With DFT-r2SCAN, we obtain for Sc2GaAl2N5 (space group R-3m, no. 166) a calculated minimum direct band gap of 1.980 eV.
With rev-vdW-DF2, we obtain for Ba4SbBiO (space group I4mm, no. 107) a calculated minimum direct band gap of 0.611 eV.
With HSE06+D3(BJ), we obtain for SbOF (space group Pna21, no. 33) a calculated minimum direct band gap of 4.942 eV.
Calculations on LaLuCu2O2Te2 (space group P4mm, no. 99) with vdW-DF-cx yield a calculated minimum direct band gap of 1.176 eV.
With DFT-HSE06, we obtain for KBrF2 (space group P63/mmc) a calculated minimum direct band gap of 4.334 eV.
With CAM-B3LYP, we obtain for SrTlO6I (space group P312, no. 149) a calculated minimum direct band gap of 6.280 eV.
Calculations on Li4CuNBrCl (space group Imm2, no. 44) ((010) biaxial strain, ε = -1%) with DSH yield a calculated minimum direct band gap of 3.772 eV.
With RS-DDH, we obtain for SrCa3O4 (space group Pm-3m, no. 221) ((001) biaxial strain, ε = +2%) a calculated minimum direct band gap of 5.892 eV.
Calculations on MgPb2SnS4 (space group P2/m, no. 10) (uniaxial strain ∥ [100]: +2.4%, transverse dimensions constant) with DFT-HSE06 yield a calculated minimum direct band gap of 0.315 eV.
Calculations on Zr2TiSiO8 (space group Imm2, no. 44) with DFT-r2SCAN yield a calculated minimum direct band gap of 2.767 eV.
With M06, we obtain for CdGaAlSe3Te (space group P1, no. 1) a calculated minimum direct band gap of 2.981 eV.
Calculations on CaPbHf2O6 (space group Imm2, no. 44) (biaxially strained by +3% in the (100) plane, cell otherwise fixed) with DFT-HSE06 yield a calculated minimum direct band gap of 4.585 eV.
Calculations on BeInAlSe4 (space group I-4, no. 82) with DFT-PBEsol yield a calculated minimum direct band gap of 1.533 eV.
Calculations on KNa2ZnH5 (space group Immm, no. 71) ((001) biaxial strain, ε = -1%) with WC yield a calculated minimum direct band gap of 1.774 eV.
With DFT-r2SCAN, we obtain for CuBS2 (space group I-42d) (+1.5% biaxial strain in the (100) plane) a calculated minimum direct band gap of 2.052 eV. Measurements on CuBS2 (I-42d) find an optical gap of 3.61 eV (at an unstated temperature, by diffuse reflectance, on a powder).
With HSE06+D3, we obtain for Se5S3 (space group P1, no. 1) a calculated minimum direct band gap of 2.556 eV.
With DFT-HSE06, we obtain for KRb3Ag4Se4 (space group I4mm, no. 107) (under +5.4% shear between [001] and [110]) a calculated minimum direct band gap of 1.387 eV, a total energy per atom referenced to zero strain of 2.795 meV atom⁻¹ and a tangential stress of 0.586 GPa.
With DFT-HSE06, we obtain for LiYTe2 (space group P4/mmm, no. 123) a calculated minimum direct band gap of 0.455 eV.
Calculations on InGa2As3 (space group I-4m2, no. 119) with HISS yield a calculated minimum direct band gap of 1.170 eV.
Calculations on Hg2ZnSeTe2 (space group Imm2, no. 44) (at a pressure of 1.5 GPa) with DFT-HSE06 yield a calculated minimum direct band gap of 0.441 eV.
Calculations on ScAl3N4 (space group Amm2, no. 38) ((010) biaxial strain, ε = +1%) with GW (G₀W₀@HSE06) yield a calculated minimum direct band gap of 4.813 eV.
Calculations on Al6P5As (space group P3m1, no. 156) (at a pressure of 0.5 GPa) with DFT-HSE06 yield a calculated minimum direct band gap of 3.026 eV.
Calculations on KNa2Sb (space group Fm-3m, no. 225) ((001) biaxial strain, ε = -1.6%) with GLLB-SC yield a calculated minimum direct band gap of 2.576 eV. Experiment gives KNa2Sb (cubic, Fm-3m) a band gap of 1.0 eV (p-type photocathode).
With evGW@r2SCAN, we obtain for Li2HgSnSeTe3 (space group Cm, no. 8) (uniaxial strain ε = +0.8% along [010]) a calculated minimum direct band gap of 1.575 eV.